Within DFT-HSE06, LaAg3Sb2 [P-3m1] (remark: doubtful: it includes the strain energy of another functional's geometry) is found to have a formation energy per atom of -0.54 eV atom⁻¹. Within revM06, kesterite-type copper zinc tin sulfide (uniaxially strained by -3.6% along [110], zero transverse strain) is found to have a calculated Eg of 3.21 eV. Within DFT-PBEsol, MnMo7 [P4/mmm] (-0.8% biaxial strain in the (100) plane) is found to have a V/N of 14.7 Å³/atom. Within DFT-r2SCAN, Mg3ZnSTe3 [R3m] is found to have an effective mass of electrons of 0.19 m_0. Within DFT-PBEsol, Pb5STe4 [R-3m] (+2.25% biaxial strain in the (11-20) plane, other dimensions held) is found to have a harmonic average of the effective mass of holes over crystal directions of 0.130 m_0, an E_strained − E_unstrained of 10.33 meV per atom and an average in-plane normal stress (+ tensile, − compressive) of 2.222 GPa. Cd3ZnSe4 [R3m] was studied in PET-MAD-S 1.6 (machine-learned potential), where its V/N equals 27.3 Å³/atom. BaAlInPo4 [P4_222] was studied in DFT-r2SCAN, where its absorption edge at α = 10 μm⁻¹ equals 1.995 eV, its reflectance at 589 nm equals 38.62 %, its refractive index at 589 nm equals 4.104, its extinction coefficient at 589 nm equals 0.833, its refractive index at 193 nm equals 1.246 and its extinction coefficient at 193 nm equals 2.032. bismuth phosphide [C2/m] (under 0.5 GPa) was studied in rSCAN (remark: doubtful), where its mean Fermi velocity ⟨vF⟩ equals 10.15 10⁵ m/s. Mg4ZnSeTe4 [Cm] ((001)-plane biaxial strain: +2.25%) was studied in r2SCAN+D4, where its calculated lowest direct bandgap equals 2.468 eV. HfCoNiSi3 [R3m] was studied in DFT-HSE06 (remark: doubtful: it includes the strain energy of another functional's geometry), where its formation energy per atom equals -0.44 eV atom⁻¹. InBN2 [P3m1] was studied in PBEsol+SOC, where its calculated Eg equals 0.80 eV. IrSb [F-43m] was studied in DFT-HSE06 (remark: doubtful: it includes the strain energy of another functional's geometry), where its energy per atom referenced to the P63/mmc structure equals 534.6 meV per atom. CuTiO3 [Pnma] was studied in DFT-r2SCAN, where its maximum local spin moment equals 0.642 Bohr magnetons. lithium gallium telluride [I4/mcm] was studied in DFT-PBEsol, where its formation energy per atom equals -0.52 eV atom⁻¹. Within DFT-PBEsol, Pb4SrTe5 [R-3m] ((0001)-plane biaxial strain: -1.6%) is found to have an effective mass of electrons of 0.15 m_0. Within SevenNet-l3i5+D3(BJ) (machine-learned potential), NaMgSbI6 [P312] is found to have a formation energy per atom of -1.05 eV atom⁻¹. Ga2Al4P5As [Cm] (+2% biaxial strain in the (001) plane) was studied in mBJ, where its calculated Eg equals 2.15 eV. Within MS2, Zr3PtNiCuAl3 [P-6] is found to have a DOS near EF (about ±0.2 eV) of 0.526 states/eV per atom. Zr2CoPtCu2Al2 [P-4m2] was studied in DFT-r2SCAN (remark: doubtful: the cell is unstable against strain in DFT), where its C11 equals 191.6 GPa, its C12 equals 149.9 GPa, its C13 equals 144.5 GPa, its C33 equals 203.9 GPa and its C44 equals -60.20 GPa. ZrTaAu8 [Cmmm] was studied in DFT-PBEsol, where its formation energy per atom equals -0.17 eV atom⁻¹. Within PBE+U, LiPd2VO4 [P4/nmm] is found to have a V/N of 12.5 Å³/atom. Within DFT (LDA), CoFePtNi [P4mm] is found to have a magnetic moment per atom of 1.39 μB/atom. As measured, Fe0.25Co0.25Ni0.25Pt0.25 (alloy, Fm-3m) has a saturation moment per atom of 1.464 μB (magnetization isotherm at 50 K). Within DFT-r2SCAN, CdSnAsSb [Cc] is found to have a unit-cell edge length a of 8.999 Å, a b lattice parameter of 8.999 Å, a c-axis length of 7.639 Å, a density ρ of 5.629 g cm⁻³, an average distance from each atom to its closest neighbor of 2.692 Å and a lattice parameter β (conventional cell) of 125.3 °. CaMgO4 [R-3] (P-1 order with 50% unlike pairs) was studied in N12-SX, where its calculated Eg equals 5.74 eV.